Computed values

GW (G0W0 from PBE) gives cubic perovskite RbZnF3 in No. 221 (+1% equibiaxial strain in (111)) a computed band-gap energy of 6.76 eV.
DFT-LDA gives the calcium zirconium antimonide CaZrSb2 in No. 166 a heat of formation of -0.88 eV/atom.
DFT-LDA predicts that TiV4Si3 in I4/mcm (+2.4% biaxial strain in the (001) plane, other dimensions held) has a computed band-gap energy of 0.00 eV.
DFT (PBE) gives the erbium cobalt boride Er2Co17B3 in No. 166 a unit-cell parameter a of 8.563 Å and a lattice parameter c of 12.25 Å.
revPBE gives rutile HfO2 in No. 136 (remark: doubtful: it includes the strain energy of another functional's geometry) a heat of formation of -3.27 eV/atom. In experiments on HfO2 (phase not stated), the formation enthalpy is -1113.5 kJ/mol (298 K).
hybrid DFT (HSE06) predicts that monoclinic NaOH in P21/m (+3% uniaxial strain along [010]) has a computed direct gap Eg,dir of 4.807 eV.
DFT (PBEsol) gives Ge7Sn in No. 156 an atomic volume of 24.3 Å³ per atom.
DFT (PBE) gives Mg3SSeTe in No. 156 (at a pressure of 1 GPa) a unit-cell parameter a of 4.245 Å, a lattice parameter c of 10.47 Å, a density ρ of 3.166 g/cm3, a mean nearest-neighbour distance of 2.550 Å, a distance from tellurium to the closest atom in its first coordination shell of 2.714 Å and a distance from tellurium to the furthest atom in its first coordination sphere of 2.783 Å.
rev-vdW-DF2 gives Mn2P2S3Se3 in No. 8 (-1% equibiaxial strain in (001)) an atomic volume of 21.3 Å³ per atom.
DFT (PBEsol) predicts that the hafnium tungsten oxide HfWO4 in No. 65 has a heat of formation of -2.60 eV/atom.
DFT (r2SCAN) predicts that a sheet of GeSe2 (remark: doubtful: the gap is so narrow that the bands may be inverted) has an electron band mass of 0.26 m_0.
DFT (PBE) predicts that rhombohedral perovskite KNbO3 (-1% equibiaxial strain in (0001)) has an atomic volume of 13.2 Å³ per atom. Measurements on unstrained KNbO3 (P4mm) find a volume of 12.98 Å³/atom (diffraction).
PET-OMat-S (machine-learned potential) predicts that NbSiC2 in P3m1 has a G_VRH of 45.02 GPa, a Young's modulus (Voigt–Reuss–Hill average) of 125.0 GPa, a C11 of 319.1 GPa, a C12 of 109.7 GPa, a C13 of 114.4 GPa and a C33 of 380.4 GPa.
DFT (PBE) predicts that ZrWSe2Te2 in No. 10 (remark: doubtful: it includes the strain energy of another functional's geometry) has a heat of formation of -0.51 eV/atom.
rev-vdW-DF2 predicts that ScBN2 in No. 187 has a lowest zone-center optical phonon frequency (negative if imaginary) of -449.6 1/cm.
DFT (PBEsol) predicts that the Mo-Ir compound MoIr in No. 166 (+4.5% equibiaxial strain in (0001)) has a computed band-gap energy of 0.00 eV. In the lab, unstrained MoIr (Pmma) shows a band gap of 0 eV (a metal, no gap).
PBE+D3(BJ) gives Cs2RbInF6 in Fm-3m (-4.5% uniaxial strain along [111], other dimensions held) (remark: doubtful) a direction-averaged hole mass mh (harmonic mean) of 1.721 m_0.
DFT (r2SCAN) gives fcc Ag a C44 of 45.45 GPa, an isotropic Poisson ratio (VRH) of 0.370, a polycrystalline longitudinal elastic wave velocity vl of 3.728 km/s, a polycrystalline shear wave velocity of 1.695 km/s and a θD from elastic constants of 220.0 K. Experimentally, Ag (Fm-3m) has a C44 of 46.1 GPa, a Poisson's ratio of 0.37 (fcc, annealed), a longitudinal speed of sound of 3.6 km/s (approximate), a transverse speed of sound of 1600 m/s, or 1.6 km/s and a Debye temperature of 227 K (from the heat capacity).
DFT-LDA predicts that a sheet of indium telluride InTe (ε_biax = +2% in plane) has an E_vac − E_CBM of 4.26 eV.
DFT-LDA gives NbMoSSe3 in No. 156 (-0.5% equibiaxial strain in (0001)) a computed band-gap energy of 0.00 eV.
MACE-MPA-0 (machine-learned potential) gives the indium sulfide InS in No. 58 (under biaxial strain of +3.6% in the (100) plane, other dimensions fixed) (remark: doubtful: it relaxed to a cell whose proportions differ from the given one's by over 8%) a lowest zone-center optical phonon frequency (negative if imaginary) of 46.12 1/cm.
DFT (PBEsol) gives the magnesium zinc oxide Mg6ZnO7 in No. 166 (-0.75% equibiaxial strain in (10-10)) an electron band mass of 0.43 m_0.
DFT-LDA predicts that Cd6SeTe5 in No. 156 (remark: doubtful: it includes the strain energy of another functional's geometry) has a heat of formation of -0.36 eV/atom.
DFT (PBEsol) predicts that the barium lanthanum niobium oxide Ba2LaNbO6 in No. 12 (under biaxial strain of -3% in the (100) plane, other dimensions fixed) has a computed direct gap Eg,dir of 3.243 eV.